With HSE06, we obtain for monoclinic RbHgIF₂ (P2₁/m) a calculated minimum vertical gap between the valence and conduction bands of 3.34 eV, a calculated band gap including spin-orbit coupling of 3.01 eV and a calculated direct band gap with SOC of 3.01 eV.

Calculations on KLiAg2I4 (I222) with HSE06 yield a calculated minimum vertical gap between the valence and conduction bands of 3.39 eV, a calculated band gap including spin-orbit coupling of 2.25 eV and a calculated direct band gap with SOC of 3.23 eV.

With HSE06, we obtain for triclinic Rb₃TiF₆ (P1̄) a calculated minimum vertical gap between the valence and conduction bands of 3.36 eV.

Calculations on orthorhombic SrCeO₂I (Cmcm) with HSE06 yield a calculated minimum vertical gap between the valence and conduction bands of 2.41 eV.

With GW (G₀W₀@r²SCAN), we obtain for hexagonal W₃MoS₈ (P6̄m2) a calculated minimum vertical gap between the valence and conduction bands of 1.98 eV, a QP renormalization factor Z_VBM of 0.76, a QP weight at the CBM of 0.74, a calculated band gap including spin-orbit coupling of 1.39 eV and a calculated direct band gap with SOC of 1.80 eV. Experiment gives Mo0.25W0.75S2 (alloy, P63/mmc) an optical gap of 1.9 eV (1 layer, reflectance contrast at room temperature) and a band gap of 2.27 eV (1 layer, 300 K, scanning tunnelling spectroscopy).

With HSE06, we obtain for monoclinic C₄H₈CdO₆ (P2₁/c) a calculated minimum vertical gap between the valence and conduction bands of 6.33 eV and a calculated band gap including spin-orbit coupling of 6.27 eV.

Calculations on monoclinic Cs₃KRe₂O₈ (C2/m) with r²SCAN yield a calculated minimum vertical gap between the valence and conduction bands of 1.08 eV and a calculated band gap including spin-orbit coupling of 1.06 eV.

Calculations on RbAuBr2Cl (C2/m) with HSE06 yield a calculated minimum vertical gap between the valence and conduction bands of 0.77 eV, a calculated band gap including spin-orbit coupling of 0.66 eV and a calculated direct band gap with SOC of 0.75 eV.

Calculations on triclinic RbAu₂F₈ (P1̄) with HSE06 yield a calculated minimum vertical gap between the valence and conduction bands of 0.48 eV.

With HSE06, we obtain for rhombohedral Mg₃MnCl₈ (R3̄m) a calculated minimum vertical gap between the valence and conduction bands of 5.41 eV.

With HSE06, we obtain for monoclinic Tl₂Np₂ZrSe₆ (C2/m) a calculated minimum vertical gap between the valence and conduction bands of 1.63 eV.

With HSE06, we obtain for orthorhombic Y(HSeO₃)(SeO₃)·2H₂O (P2₁2₁2₁) a calculated minimum vertical gap between the valence and conduction bands of 6.25 eV and a calculated band gap including spin-orbit coupling of 6.13 eV.

With HSE06, we obtain for monoclinic AlMoO₃ (P2₁/m) a calculated minimum vertical gap between the valence and conduction bands of 3.09 eV.

Calculations on Li2PbPuBr8 (P-1) with HSE06 yield a calculated minimum vertical gap between the valence and conduction bands of 1.50 eV.

Calculations on orthorhombic Cs₄RbNp₃O₁₂ (Immm) with HSE06 yield a calculated minimum vertical gap between the valence and conduction bands of 2.80 eV.

With HSE06, we obtain for rhombohedral Sc₂S₃ (R3̄m) a calculated minimum vertical gap between the valence and conduction bands of 3.26 eV and a calculated band gap including spin-orbit coupling of 2.61 eV. In experiments on Sc2S3 (Fddd), the band gap is 2.8 eV and the band gap is 2.53 eV (powder, diffuse reflection spectroscopy).

Calculations on CaZr4N6 (Cmcm) with r²SCAN yield a calculated minimum vertical gap between the valence and conduction bands of 1.05 eV.

Calculations on orthorhombic MnTi₂NbO₈ (Cmmm) with r²SCAN+U yield a calculated minimum vertical gap between the valence and conduction bands of 1.49 eV.

With r²SCAN+rVV10, we obtain for monoclinic K₂TbTmTe₄ (P2/m) (remark: 4f levels left out) a calculated minimum vertical gap between the valence and conduction bands of 1.55 eV, a calculated band gap including spin-orbit coupling of 1.25 eV and a calculated direct band gap with SOC of 1.25 eV.

Calculations on Na2Ti(BO3)2 (C2/m) with HSE06 yield a calculated minimum vertical gap between the valence and conduction bands of 4.11 eV and a calculated band gap including spin-orbit coupling of 4.11 eV.

Calculations on tetragonal Na₅ICl₄ (I4/m) with HSE06 yield a calculated minimum vertical gap between the valence and conduction bands of 5.74 eV, a calculated band gap including spin-orbit coupling of 5.49 eV and a calculated direct band gap with SOC of 5.49 eV.

Calculations on monoclinic TmPaSe₄ (C2/m) with HSE06 (remark: 4f levels left out) yield a calculated minimum vertical gap between the valence and conduction bands of 2.00 eV, a calculated band gap including spin-orbit coupling of 1.69 eV and a calculated direct band gap with SOC of 1.82 eV.

Calculations on triclinic C₃₀H₂₂Cl₆N₆Pd (P1̄) with r²SCAN+rVV10 yield a calculated minimum vertical gap between the valence and conduction bands of 1.97 eV.

Calculations on orthorhombic BeIBr (Ima2) with HSE06 yield a calculated minimum vertical gap between the valence and conduction bands of 5.55 eV, a calculated band gap including spin-orbit coupling of 5.30 eV and a calculated direct band gap with SOC of 5.30 eV.